{"compound": "WNb6", "space_group": "Fmmm", "system": "+2.4% uniaxial strain along [100]", "method": "GFN1-xTB (tight binding)", "elastic strain energy [meV per atom]": 3.793, "stress along the uniaxial loading direction (positive for tension) [GPa]": 2.420}
{"compound": "YAl5N6", "space_group": "P3m1", "system": "+4.5% biaxial strain in the (11-20) plane", "method": "DFT (PBE)", "elastic strain energy [meV per atom]": 49.87, "average in-plane stress (σxx + σyy)/2 (tensile > 0) [GPa]": 14.57}
{"compound": "zinc-blende SiC", "system": "+3% uniaxial deformation along [110]", "method": "LDA (VWN)", "hole effective mass mh* harmonically averaged over directions [m_0]": 0.497, "measured": "unstrained SiC (3C, F-43m): hole mass 0.45 m_e"}
{"compound": "Si3N4", "space_group": "P63/m", "system": "at 15 GPa, initial structure P63", "method": "DFT (PBEsol)", "H − H(P63/m) [meV per atom]": 0.000}
{"compound": "L10 FePt", "space_group": "P4/mmm", "system": "-0.8% biaxial strain in the (001) plane", "method": "DFT (PBE)", "average DOS within approximately ±0.2 eV of the Fermi level [states/eV per atom]": 0.643, "mean Fermi velocity ⟨vF⟩ [10⁵ m/s]": 5.121, "spin polarization near the Fermi level [%]": -39.64, "largest single-site spin moment (m_max) [μ_B]": 2.904, "elastic strain energy [meV per atom]": 1.695, "average in-plane stress (σxx + σyy)/2 (tensile > 0) [GPa]": -2.648, "measured": "FePt (P4/mmm): ordered moment 2.8 μB (for Fe, by neutron diffraction, on a bulk sample)"}
{"compound": "zinc-blende ZnS", "method": "r2SCAN meta-GGA", "remark": "doubtful: it includes the strain energy of another functional's geometry", "energy difference ΔE with respect to the P3m1 phase [meV per atom]": -0.77}
{"compound": "ScNiBi", "space_group": "F-43m", "system": "in the unit cell of ScNiSb", "method": "DFT (PBEsol)", "remark": "without LO-TO splitting", "top zone-centre optical mode [cm-1]": 253}
{"compound": "Cr2MnSb3", "space_group": "P-3m1", "method": "DFT (PBEsol)", "remark": "doubtful", "average DOS within approximately ±0.4 eV of the Fermi level [states/eV per atom]": 0.617, "largest single-site spin moment (m_max) [μ_B]": 2.831}
{"compound": "anatase TiO2", "space_group": "I41/amd", "system": "-0.8% biaxial strain in the (100) plane", "method": "CHGNet 0.3.0 (machine-learned potential)", "average volume per atom [Å³ per atom]": 11.6, "measured": "unstrained TiO2 (I41/amd): volume 11.36 Å³/atom (diffraction)"}
{"compound": "ZrNb2N3", "space_group": "P-3m1", "method": "PW91", "formation energy per atom [eV atom⁻¹]": -1.29}
{"compound": "TaVN2", "space_group": "Cm", "method": "DFT (PBEsol)", "average volume per atom [Å³ per atom]": 11.6}
{"compound": "zinc-blende Si0.5Ge0.5", "method": "AM05", "average volume per atom [Å³ per atom]": 21.7}